GeHf₂O₆ (space group C2, #5) by PBEsol (remark: doubtful: it includes the strain energy of another functional's geometry) => ΔE_f -2.64 eV/atom
TaSi₂ (tantalum disilicide) (space group Fm-3m, #225) by MACE-MPA-0 (machine-learned potential) => ΔE_f 0.49 eV/atom [experimental value: TaSi2 (hexagonal, P6222): formation enthalpy -28.5 kcal/mol (298 K)]
GaAgCs₂Cl₆ (space group Fm-3m, #225) by AM05 => calculated minimum vertical band gap 0.679 eV
PtZrSe₄ (space group P-3m1, #164) by vdW-DF-cx (remark: doubtful: it includes the strain energy of another functional's geometry) => ΔE_f -0.85 eV/atom
GdIn (space group Pm-3m) by r2SCAN => volume per atom 27.2 Å³/atom [experimental value: volume 28.09 Å³/atom (diffraction)]
Pt7Rh (space group P4/mmm) by LDA => density of states within about 0.2 eV of the Fermi energy 1.081 states/eV per atom
Ag₂MgSiTe₄ (space group Ama2, #40) by SevenNet-0 (machine-learned potential) (remark: doubtful: it relaxed to a cell whose proportions differ from the given one's by over 8%) => ΔE_f -0.22 eV/atom
Ti2Ni2GeSi3 (space group Pm), +3% biaxial strain in the (001) plane by LDA => volume per atom 13.7 Å³/atom
Tc2Al (space group I4/mmm), -0.75% uniaxial strain along [001] by RPBE => calculated energy band gap 0.00 eV
Fe₂Mn₂EuGe₂ (space group Pmn2₁, #31) by PBE+U => largest local spin magnetic moment μ_spin 6.680 μ_B
ordered Mg₀.₇₅Cd₀.₁₂₅Zn₀.₁₂₅Se (space group Cmmm, #65) by MACE-MPA-0 (machine-learned potential) => volume per atom 21.0 Å³/atom
Sn₃MgO₄ (space group P4/mmm, #123) by MACE-MPA-0 (machine-learned potential) (remark: doubtful: it relaxed to a cell whose proportions differ from the given one's by over 8%) => volume per atom 19.1 Å³/atom
w-BN (space group P63mc), +2.4% biaxial strain in the (0001) plane, other dimensions held by PBE => calculated minimum vertical band gap 7.856 eV [experimental value: BN (hexagonal (layered), P63/mmc): smallest direct gap 6.42 eV (film, 300 K, photocurrent excitation spectroscopy)]
BPO₄ (boron phosphate) (space group P2₁, #4), pressurized to 15 GPa by r2SCAN+D3(BJ) (remark: doubtful: it includes the strain energy of another functional's geometry) => ΔH relative to P3121 80.88 meV per atom
ordered Ba₀.₅Sr₀.₅RuO₃ (space group Fm-3m, #225) by PBEsol => ΔE_f -1.83 eV/atom
AlB₅P₆ (space group P-6m2, #187) by GFN1-xTB (tight binding) => lowest optical phonon frequency at Γ (imaginary shown as negative) -467.7 cm-1
Hf₂PbBaO₆ (space group Pmm2, #25) by PBEsol (remark: doubtful) => harmonic mean of the directional hole effective masses 1.585 mₑ
CuW (space group Pm-3m, #221) by LDA+SOC (remark: doubtful: it includes the strain energy of another functional's geometry) => ΔE_f 0.61 eV/atom
La6CoHg22 (space group Fm-3m) by PBE => volume per atom 26.9 Å³/atom
CsICl₂ (caesium dichloroiodide) (space group R-3m, #166), +4.5% shear, axes [0001] and [1-100] by PBEsol => mean NN distance 2.805 Å, smallest first-neighbour distance of chlorine 2.540 Å, distance from Cl to its farthest first-shell neighbor 2.540 Å
Ag (elemental silver) (space group Fm-3m, #225) by PBE => mean Fermi speed 13.88 10⁵ m/s
WN (tungsten mononitride) (space group P6₃mc, #186) by PBE => elastic tensor component C13 240.9 GPa, elastic tensor component C33 650.3 GPa, elastic tensor component C44 59.36 GPa, ν_H 0.391, polycrystalline P-wave velocity 5.357 km/s, aggregate shear-wave velocity V_S 2.271 km/s
ZrHf3O8 (space group Cmmm) by MACE-MPA-0 (machine-learned potential) => volume per atom 12.9 Å³/atom
wurtzite magnesium telluride by GW (G0W0 from PBE) => calculated energy band gap 3.67 eV [experimental value: band gap 3.49 eV (β, wurtzite, direct)]
CaAu2Si2 (space group I4/mmm) by RPBE (remark: doubtful: it includes the strain energy of another functional's geometry) => ΔE_f -0.45 eV/atom
Au2In3Sn (space group R3m), +0.5% uniaxial strain along [1-100] by PBEsol => lattice parameter along the a axis 4.655 Å, unit-cell edge length c 22.80 Å, mass density 10.01 g cm⁻³, mean NN distance 2.831 Å, smallest first-neighbour distance of indium 2.816 Å, distance from In to its farthest first-shell neighbor 2.885 Å
wurtzite BeO (space group P63mc), +0.8% biaxial strain in the (10-10) plane by HSE06 => calculated energy band gap 9.36 eV [experimental value: unstrained BeO (P63mc): band gap 10.5 eV]
Pb₂ScSbO₆ (lead scandium antimonate) (space group Amm2, #38) by PBEsol => electron effective mass m* 0.52 mₑ
PbSi (space group I-4m2, #119) by PBEsol => density of states within about 0.2 eV of the Fermi energy 0.462 states/eV per atom, mean Fermi speed 12.06 10⁵ m/s
AlGa₂N₃ (space group Immm, #71), +0.5% strain applied along the [001] axis by optB88-vdW => electron effective mass m* 0.28 mₑ
portlandite CaH₂O₂, under biaxial strain of -0.75% in the (0001) plane by PBE0 => calculated minimum vertical band gap 6.824 eV
ScTeCl, sheet, -2% uniaxial strain along a shortest lattice vector by LDA => electron effective mass m* 0.91 mₑ